Within r2SCAN meta-GGA, a Fe atom occupying an In lattice site (next to 1 As and 3 P) in trigonal ordered InAs0.5P0.5 [P3m1, no. 156] (1 of 18 replaced) is found to have a unit-cell edge length a of 4.217 Å, a lattice constant c of 6.933 Å, an average distance from the dopant site to its 4 nearest neighbors of 2.411 Å and a ΔV_atom/V_atom of -1.415 %.
monoclinic InGaZnO4 [Cm, no. 8] was studied in DFT-LDA, where its unit-cell edge length a equals 5.690 Å, its lattice constant b equals 3.286 Å, its lattice constant c equals 8.723 Å, its mass per unit volume equals 6.550 g/cc, its nearest-neighbor distance averaged over all atoms equals 1.965 Å and its average distance from In to its 6 nearest neighbors equals 2.173 Å. Experimentally, InGaZnO4 (amorphous) has a density of 5.9 g/cm³ (film, X-ray reflectivity).
Within r2SCAN meta-GGA, a P atom occupying a C lattice site (site 3 of 3) in 6H-SiC (1 of 24 replaced) is found to have a unit-cell edge length a of 3.103 Å, a lattice constant c of 15.25 Å, an average distance from the dopant site to its 4 nearest neighbors of 2.162 Å and a ΔV_atom/V_atom of 2.525 %.
Within GGA-PBEsol, a Ge atom occupying a B lattice site in calcite-type ScBO3 [R-3c, no. 167] (1 of 8 replaced) is found to have a unit-cell edge length a of 4.817 Å, a lattice constant c of 15.18 Å, an average distance from the dopant site to its 3 nearest neighbors of 1.800 Å and a ΔV_atom/V_atom of 1.995 %.
tetragonal LiInO2 was studied in GGA-PBEsol, where its unit-cell edge length a equals 4.339 Å and its lattice constant c equals 9.270 Å. In the lab, it shows a = 4.312, c = 9.342 Å (single crystal, diffraction).
Within GGA-PBEsol, a Br atom occupying a Te lattice site (3-fold site) in sylvanite AuAgTe4 (1 of 16 replaced) is found to have a unit-cell edge length a of 8.821 Å, a lattice constant b of 4.310 Å, a lattice constant c of 10.17 Å, an average distance from the dopant site to its 3 nearest neighbors of 2.857 Å and a ΔV_atom/V_atom of -0.039 %.
Cd substituting for In (site 4 of 4) in In2GaN3 [P3m1] (1 in 12) was studied in GGA-PBEsol, where its unit-cell edge length a equals 3.410 Å, its lattice constant c equals 16.84 Å, its average distance from the dopant site to its 4 nearest neighbors equals 2.191 Å and its ΔV_atom/V_atom equals 0.131 %.
Nb2AsP [Pc] was studied in GGA-PBEsol, where its unit-cell edge length a equals 4.778 Å, its lattice constant b equals 4.778 Å, its lattice constant c equals 6.205 Å, its mass per unit volume equals 7.410 g/cc, its nearest-neighbor distance averaged over all atoms equals 2.545 Å and its β (conventional cell) equals 112.6 degrees.
Within GGA-PBE, a H atom occupying an O lattice site (next to 6 Mg) in rhombohedral ordered Mg0.75Zn0.25O [R-3m, no. 166] (1 of 36 replaced) is found to have a unit-cell edge length a of 3.037 Å, a lattice constant c of 29.70 Å, an average distance from the dopant site to its 6 nearest neighbors of 2.245 Å and a ΔV_atom/V_atom of 1.270 %.
Within GGA-PBEsol, triclinic Bi2Sb4Se2Te7 [P1, no. 1] is found to have a unit-cell edge length a of 4.242 Å, a lattice constant b of 10.31 Å and a lattice constant c of 11.25 Å.
As substituting for Ge in CGeSi6 [P3m1] (1 in 4) was studied in GGA-PBE, where its unit-cell edge length a equals 3.705 Å, its lattice constant c equals 12.31 Å, its average distance from the dopant site to its 4 nearest neighbors equals 2.395 Å and its ΔV_atom/V_atom equals 0.138 %.
Within PBE+D3(BJ), a Nb atom occupying a Sn lattice site (next to 2 S and 4 Se) in monoclinic SnSSe [C2/m, no. 12] (25% Nb-doped) is found to have a unit-cell edge length a of 13.27 Å, a lattice constant b of 3.743 Å, a lattice constant c of 6.441 Å, an average distance from the dopant site to its 6 nearest neighbors of 2.567 Å and a ΔV_atom/V_atom of -2.546 %.